r²SCAN run on Cr4O (C222) finished: magnetic moment = 0.00 Bohr magnetons per atom
r²SCAN+U run on F3Fe (P-62c) finished: magnetic moment = 0.00 Bohr magnetons per atom
r²SCAN run on FLi (Fm-3m) finished: magnetic moment = 0.00 Bohr magnetons per atom
r²SCAN run on SrTcO3 (Pnma) finished: magnetic moment = 0.00 Bohr magnetons per atom
r²SCAN run on B2 HfRu finished: magnetic moment = 0.00 Bohr magnetons per atom
r²SCAN run on AlFO (I4/mmm) finished: magnetic moment = 0.00 Bohr magnetons per atom
r²SCAN run on AlBeMn2 (Fm-3m) finished: magnetic moment = 1.58 Bohr magnetons per atom
r²SCAN+U run on Cl6Cr2Mn (P42/mmc) (remark: the magnetic order is undecided) finished: magnetic moment = 0.33 Bohr magnetons per atom
r²SCAN run on BBaLaMgO5 (P4bm) finished: magnetic moment = 0.00 Bohr magnetons per atom
r²SCAN run on F4K6MoO7S (P3m1) finished: magnetic moment = 0.00 Bohr magnetons per atom
r²SCAN+U+rVV10 run on ClMn (Cmcm) finished: magnetic moment = 0.00 Bohr magnetons per atom
r²SCAN run on Heusler Co2FeSi finished: magnetic moment = 1.50 Bohr magnetons per atom; vs expt.: saturation moment per atom 1.48 μB (1.8 K, SQUID magnetometry)
r²SCAN run on CoFeLaO6 (P312) finished: magnetic moment = 0.00 Bohr magnetons per atom
r²SCAN run on B2BaO5Sr (P4/nbm) finished: magnetic moment = 0.00 Bohr magnetons per atom
r²SCAN+U run on Cl6K2Mn (Fm-3m) finished: magnetic moment = 0.00 Bohr magnetons per atom
r²SCAN run on CaMn2Si2 (I4/mmm) finished: magnetic moment = 0.00 Bohr magnetons per atom
r²SCAN run on Ba2CuTeO6 (I4/mmm) finished: magnetic moment = 0.00 Bohr magnetons per atom
r²SCAN run on CaCoN (P42/mmc) finished: magnetic moment = 0.00 Bohr magnetons per atom
r²SCAN run on Li3Sb (Fm-3m) finished: magnetic moment = 0.00 Bohr magnetons per atom